Computed values

formula	space group	case	method	remark	result	observed
HfTa2B6	P6/mmm	-	HSE06 hybrid DFT	-	calculated band gap 0.00 eV	-
rock-salt strontia	Fm-3m	+0.5% strain applied along the [110] axis	DD-PBE0	-	calculated minimum direct energy gap 5.666 eV	SrO (Fm-3m): smallest direct gap = 5.79 eV (at X, at an unstated temperature, by optical measurements, on a single crystal)
CaSr2O3	P-3m1	-	SOGGA	without LO-TO splitting	highest optical phonon frequency at Γ 466 cm⁻¹	-
GaCuRhCa2	Imm2	external pressure of 2 GPa	HISS	-	density of states N(E) averaged over approximately E_F ± 0.2 eV 0.354 states/eV per atom	-
Rb3O4F	I4/mmm	-	MS-B86bl	-	volume per atom 23.1 Å3/atom	-
Ta4GaGeC2	P-6m2	-	HSE06 hybrid DFT	doubtful: it includes the strain energy of another functional's geometry	ΔH_f -0.62 eV atom⁻¹	-
Zr3B4	Immm	-	r2SCAN meta-GGA	-	density of states N(E) averaged over approximately E_F ± 0.4 eV 0.422 states/eV per atom	-
MgScInS4	Imma	-	DFT (PBEsol)	-	ΔH_f -1.34 eV atom⁻¹	-